Within PBE0@PBE, ordered Li2CdSn0.5Ge0.5S4 (Pm) is found to have a theoretical minimum direct band gap of 3.887 eV.

Within LDA, Pb4SSe3 (Pmm2) is found to have a theoretical minimum direct band gap of 0.247 eV.

Pb2AlNbO6 (P4/mmm) (-1% biaxial strain in the (001) plane) was studied in mBJ, where its theoretical minimum direct band gap equals 1.461 eV.

InGa3TeSe3 (P3m1) (-1.6% biaxial strain in the (0001) plane) was studied in PBE+D3(BJ), where its theoretical minimum direct band gap equals 0.664 eV.

Within HSE06, thorium titanate (C2/c) (+1% uniaxial strain along [010], other dimensions held) is found to have a theoretical minimum direct band gap of 5.056 eV.

alpha-sodium cobalt oxide was studied in GW (G₀W₀@PBEsol), where its theoretical minimum direct band gap equals 1.643 eV.

Within r2SCAN+D4, ordered In0.6Al0.4P (I-4m2) (+1% biaxial strain in the (001) plane) is found to have a theoretical minimum direct band gap of 1.656 eV. Experiment gives In0.6Al0.4P (alloy, P63mc) a band gap of 2.23 eV (nanostructure, 300 K, photoluminescence).

Within PBE, LiAgGeO3 (Pmm2) (-0.5% uniaxial strain along [001]) is found to have a theoretical minimum direct band gap of 1.097 eV.